DFT results

Calculations on the (100) surface of orthorhombic As3 Ga1 In2 [Imm2, No. 44] (4.3 Å thick layer) with GGA-PBEsol yield an ionization energy of 5.10 eV.
Calculations on the (001) surface of tetragonal Cl1 H4 Rb5 [I4/mmm, No. 139] (12.4 Å thick layer) with LDA yield an ionization energy of 3.80 eV.
Calculations on the (010) surface of orthorhombic Al1 Ga1 In1 P3 [Imm2, No. 44] (7.9 Å thick layer) with HSE06@PBE yield an ionization energy of 5.81 eV.
Calculations on the (11-20) surface of rhombohedral Cd3 Mg1 Te4 [R3m, No. 160] (11.5 Å thick layer) with LDA yield an ionization energy of 5.47 eV.
Calculations on the (001) surface of monoclinic K1 S2 Sb1 [C2/c, No. 15] (11.9 Å thick layer) with HSE06@PBE yield an ionization energy of 5.24 eV.
Calculations on the (11-20) surface of trigonal Bi1 La1 S3 [P3m1, No. 156] (9.2 Å thick layer) with GGA-PBE yield an ionization energy of 5.20 eV.
Calculations on a sheet of GaTe with HSE06@PBE yield an ionization energy of 5.36 eV.
Calculations on the (11-20) surface of rhombohedral Al3 As4 Ga1 [R3m, No. 160] (10.0 Å thick layer) with LDA yield an ionization energy of 5.40 eV.
With GGA-PBEsol, we obtain for the (10-10) surface of wurtzite CdS [P6₃mc, No. 186] (3.6 Å thick layer) an ionization energy of 5.73 eV. In the lab, CdS (P63mc) shows an ionisation energy of 7.26 eV (photoemission).
Calculations on the (001) surface of cassiterite (SnO₂) (8.0 Å thick layer) with GGA-PBEsol yield an ionization energy of 6.46 eV. Measurements on SnO2 (P42/mnm) find an ionisation energy of 8.6 eV.
Calculations on the (001) surface of tetragonal Ag1 O4 Re1 [I4₁/a, No. 88] (5.8 Å thick layer) with PBE0@PBE yield an ionization energy of 8.85 eV.
Calculations on an isolated sheet of Au1 Br1 with HSE yield an ionization energy of 5.91 eV.
Calculations on an isolated sheet of Ga6 S3 Se1 Te2 with r²SCAN (remark: doubtful) yield an ionization energy of 6.02 eV.
With GGA-PBE, we obtain for the (100) surface of tetragonal Al4 Ga1 P5 [I-4m2, No. 119] (7.8 Å thick layer) an ionization energy of 5.68 eV.
With optB88-vdW, we obtain for the (10-10) surface of In1 N1 (12.4 Å thick layer) an ionization energy of 5.27 eV.
Calculations on the (11-20) surface of trigonal B1 Ga1 P2 [P3m1, No. 156] (7.0 Å thick layer) with HSE06@PBE yield an ionization energy of 5.55 eV.
With GGA-PBEsol, we obtain for the (010) surface of monoclinic Ge2 Se1 Te1 [Cm, No. 8] (12.1 Å thick layer) an ionization energy of 4.73 eV.
With GGA-PBE, we obtain for the (110) surface of zinc-blende HfC [F-43m, No. 216] (10.7 Å thick layer) an ionization energy of 3.19 eV.
With GGA-PBE, we obtain for the (001) surface of B1 PbSe (9.2 Å thick layer) an ionization energy of 4.24 eV.
With GGA-PBE, we obtain for the (11-20) surface of GaAlP2 [R3m] (9.6 Å film) an ionization energy of 5.64 eV.
With PBE0@PBE, we obtain for the (010) surface of monoclinic Cd3 Hg1 Te5 Zn1 [Cm, No. 8] (6.8 Å thick layer) an ionization energy of 5.98 eV.
With HSE06@PBE, we obtain for the (0001) surface of alpha-quartz SiO2 [P3221] (16.4 Å film) an ionization energy of 9.74 eV. Measurements on SiO2 (amorphous) find an ionisation energy of 9.4 eV.
With LDA, we obtain for an isolated sheet of orthorhombic Sb2 Se3 [Pnma, No. 62] (2 ML) an ionization energy of 5.21 eV. Measurements on Sb2 Se3 (orthorhombic, Pbnm setting, Pnma) find an ionisation energy of 5.13 eV ((100) face, XPS valence band edge and secondary electron cut-off).
Calculations on an isolated sheet of Mo1 Se3 Te1 W1 with HSE06@PBE (remark: doubtful) yield an ionization energy of 4.97 eV.
Calculations on a (110) film of GaSb (about 9 Å thick, with P for the outermost Sb) with GGA-PBE yield an ionization energy of 4.70 eV.
Calculations on the (010) surface of SnGeO4 [P21212] (7.7 Å film) with PBE+D3(BJ) yield an ionization energy of 7.17 eV.
Calculations on the (010) surface of monoclinic Ba1 C1 Cl1 N1 S1 [P2₁/m, No. 11] (9.2 Å thick layer) with PBE0@PBE yield an ionization energy of 6.76 eV.
With r²SCAN, we obtain for the (11-20) surface of rhombohedral Pb5 S3 Se2 [R-3m, No. 166] (8.5 Å thick layer) an ionization energy of 4.75 eV.
Calculations on a sheet of HfTiS4 [P2/m] (1 layer) with optB88-vdW yield an ionization energy of 6.38 eV.
Calculations on the (11-20) surface of rhombohedral As2 In5 P3 [R3m, No. 160] (4.3 Å thick layer) with GGA-PBE yield an ionization energy of 5.27 eV.
With r²SCAN, we obtain for a Nb_{W} center in a sheet of Cl2 Cu2 P2 W1 (on 1 of 4 sublattice sites) (remark: doubtful) an ionization energy of 4.62 eV.
With HSE06@PBE, we obtain for an isolated sheet of monoclinic S1 Se1 W1 [Cm, No. 8] (layer number N = 1) (remark: doubtful) an ionization energy of 5.66 eV.